K₂Cu₁₁S₇ [C2, No. 5]
functional: r²SCAN
density: 4.83 g/cm³
cohesive energy: 3.66 eV/atom
states at Fermi level: 0.237 per eV per atom

Zr2Fe [I4/mcm], (211) surface, no spin
functional: GGA-PBE
surface energy: 1.78 J/m2

Nb₃S₄ [P6₃/m, No. 176]
functional: GGA-PBE
volume: 19.5 Å³/atom

LiPbF₃ [R3m, No. 160]
functional: HSE
theoretical least direct gap: 5.66 eV

C15 CuBe₂, (100)-oriented surface
functional: GGA-PBE
surface energy: 2.51 J/m2

BiCd₂O₂(PO₄) [P2₁2₁2₁, No. 19]
functional: r²SCAN
density: 6.57 g/cm³
energy above competing phases: -17 meV/atom
cohesive energy: 4.28 eV/atom

PtBe₂ [Fd3̄m, No. 227], (110)-oriented surface
functional: GGA-PBE
work function: 4.72 eV

YPtAl [Pnma, No. 62]
functional: r²SCAN
net moment: 0.00 μB/atom

Au₃NbSe₄ [P4̄3m, No. 215]
functional: r2SCAN+rVV10
energy of formation: -0.32 eV/atom

cubic cesium lead fluoride, (110)-oriented surface
functional: r²SCAN
ionization energy: 5.05 eV

Si dimer terminated by Cl on the left atom and H on the right at a strain of −1%
functional: GGA-PBE
strain and crowding energy: 0.05 eV per dimer
ionisation energy: 5.23 eV

Al₃InP₄ with a thickness of 3 µm and a doping concentration of 1 × 10¹⁵ cm⁻³
functional: GGA-PBEsol
energy above the binaries: 8.6 meV per atom

Cs₂PdPt [Amm2, No. 38]
functional: r2SCAN+rVV10
net moment: 0.00 μB/atom

SiO2: α-quartz with 2 F and 2 H added, and 1 O removed, in charge state +2, structure d860ff
functional: our DFT code (PBEsol)
energy from the start: -0.91 eV

NbPS [Immm]
functional: GGA-PBE
volume: 16.4 Å³/atom
expt.: volume 16.08 Å³/atom (diffraction)

KNi₂Ge₂ [I4/mmm, No. 139]
functional: r2SCAN+rVV10
energy of formation: -0.16 eV/atom

Ba₂PdPt₂ [Cmce, No. 64], (010)-oriented surface
functional: r²SCAN
work function: 2.24 eV

LiRu₂Al₃ [Cmmm, No. 65]
functional: r2SCAN+rVV10
density: 5.97 g/cm³
energy above competing phases: 25 meV/atom
cohesive energy: 4.97 eV/atom
states at Fermi level: 0.28 per eV per atom

BAs, doped with 10^18.25 cm⁻³ Be, grown at 900 °C with anion share 1
functional: VASP (PBEsol with hybrid band edges)
remark: an upper limit
log10 of the compensating charge per cm³: 12

ferric arsenate [I4̄, No. 82]
functional: r2SCAN+U
density: 3.03 g/cm³
energy above competing phases: 44 meV/atom
expt.: FeAsO4 (monoclinic, P21/c): density 4.32 g/cm³ (single crystal, specific gravity)

Na3BO3 [P21/c]
functional: an optimally tuned hybrid (PBE-based)
theoretical excess of the least direct gap over the band gap, by the optimally tuned hybrid: 0.04 eV
tuned share of exact exchange at short range: 40.2 %
spread of the Wannier function that it's tuned on: 3.25 Å²

HgIn [R3̄m, No. 166], (112̄0)-oriented surface
functional: GGA-PBE
surface energy: 0.28 J/m2

CaAu₂ [Imma, No. 74]
functional: GGA-PBE
energy of formation: -0.72 eV/atom

LiBe₄AlN₄ [P3̄m1, No. 164]
functional: r²SCAN
net moment: 0.00 μB/atom